First-principles data

Crystal, Symmetry, Case, expt., Functional, Calculated band gap E_g [eV]
Ag₈Al, I4/mmm, (110) in-plane biaxial strain of -3%, -, r2SCAN meta-GGA, 0.00
SnSi3Ge4, P3m1, -, -, GFN1-xTB (tight binding), 0.00
PdIrGe, P6₃mc, -, -, vdW-DF3-opt1, 0.00
LaCaAuAg, F-43m, -, -, r2SCAN+SOC, 0.00
Rh3Al, P4/mbm, on the lattice of Pd3Al, -, PBEsol+DMFT, 0.00
Ba3SSe2, P-3m1, -, -, HSE06 hybrid DFT, 2.87
MgCd2HgS4, I-42m, -, -, HSE06 hybrid DFT, 2.18
SrY₂O₄ (strontium yttrate), Fd3̄m, lattice parameters set to SrIn₂O₄ values, unstrained SrY2O4 (Pnma): band gap = 6.1 eV (vacuum-ultraviolet reflectance), BLYP, 4.18
GeSi₂, P3̄m1, "(0001)-plane biaxial strain: +3%, cell clamped out of plane", -, r2SCAN meta-GGA, 0.69
LaRuIrGa₂, I4̄m2, -, -, BLYP, 0.00
IrGe, P2₁3, lattice parameters set to CoGe values, "unstrained IrGe (Pnma): band gap = 0 eV (a metal, no gap)", DFT-LDA, 0.00
LuCuSi, P6₃mc, (0001) in-plane biaxial strain of +3%, -, mTASK, 0.00